DFT-HSE06 gives Fe3IrN (Pm-3m, cubic) a calculated band-gap energy of 0.00 eV.
DFT-HSE06 gives Ra2SrS3 (Immm, orthorhombic) a calculated band-gap energy of 3.30 eV.
HSE12s predicts that ZrAgGe2 (P4/nmm, tetragonal) has a calculated band-gap energy of 0.00 eV.
DFT (LDA) gives GaAl4N5 (I4/m, tetragonal) a calculated band-gap energy of 3.24 eV.
DFT-HSE06 predicts that Sn (P21/m, monoclinic) has a calculated band-gap energy of 0.00 eV. Experiment gives Sn (α) a band gap of 0.0 eV (300 K, direct).
DFT-HSE06 gives BaRh2P2 (I4/mmm, tetragonal) a calculated band-gap energy of 0.00 eV. Experiment gives BaRh2P2 (I4/mmm) a band gap of 0 eV (a metal, no gap).
r2SCAN+SOC gives Sc3Pt2Al (Immm) (-1% biaxial strain in the (001) plane) a calculated band-gap energy of 0.00 eV.
GFN1-xTB (tight binding) predicts that SnGeSi8 (R3m, rhombohedral) (remark: doubtful: the gap is so narrow that the bands may be crossed or inverted) has a calculated band-gap energy of 0.10 eV.
rVV10 predicts that CrSiTe3 (R-3, rhombohedral) (under uniaxial strain of +2.4% in the [1-100] direction) has a calculated band-gap energy of 0.33 eV. As measured, unstrained CrSiTe3 (layered rhombohedral R-3) has a band gap of 0.4 eV (single crystal, 300 K, UV-visible absorption).
sX-LDA gives PtN2 (Pa-3, cubic) a calculated band-gap energy of 1.78 eV.
DFT-HSE06 predicts that delafossite PdCoO2 (R-3m) (-1.2% biaxial strain in the (0001) plane) has a calculated band-gap energy of 0.00 eV. Experiment gives unstrained PdCoO2 (delafossite, R-3m) a band gap of 0 eV (metallic, no gap).
sX-LDA gives Ag2Ga2STe3 (C2, monoclinic) (under an applied pressure of 1.5 GPa) a calculated band-gap energy of 1.40 eV.
LC-ωPBE gives antifluorite Li2Te (Fm-3m) (-1.5% biaxial strain in the (001) plane) a calculated band-gap energy of 7.23 eV.
DFT-PBEsol predicts that Cd2STe (P-4m2, tetragonal) (under uniaxial strain of +1.2% in the [100] direction) has a calculated band-gap energy of 0.42 eV.
DFT-HSE06 predicts that PbCdSnS3 (P3m1, trigonal) has a calculated band-gap energy of 0.94 eV.
DFT-HSE06 predicts that In2B3P5 (Imm2) has a calculated band-gap energy of 0.00 eV.
DFT-PBEsol predicts that AlSb (F-43m) (+2.25% shear strain between [110] and [001]) has a calculated band-gap energy of 1.02 eV. When unstrained AlSb (cubic, F-43m) is measured, the band gap is 1.62 eV (298 K).
DFT-HSE06 predicts that SbF3 (Cmcm, orthorhombic) has a calculated band-gap energy of 5.08 eV. As measured, SbF3 (Ama2) has an optical gap of 4.3 eV (UV-vis-NIR absorption edge).
r2SCAN+SOC predicts that TaCu2 (I4/mmm) has a calculated band-gap energy of 0.00 eV.
DFT-HSE06 gives CdZn2S2Se (Imm2) a calculated band-gap energy of 2.23 eV.
r2SCAN+SOC gives Au2Ge2BiSb (Pm, monoclinic) (under uniaxial strain of -0.5% in the [001] direction) a calculated band-gap energy of 0.00 eV.
DFT-HSE06 predicts that InTaO4 (I41/a, tetragonal) has a calculated band-gap energy of 4.24 eV.
DFT-r2SCAN gives Sc3InN4 (Pm-3m, cubic) (under an applied pressure of 3 GPa) a calculated band-gap energy of 0.80 eV.
revTPSS predicts that Ca4Po3Te (Pm-3m, cubic) has a calculated band-gap energy of 1.47 eV.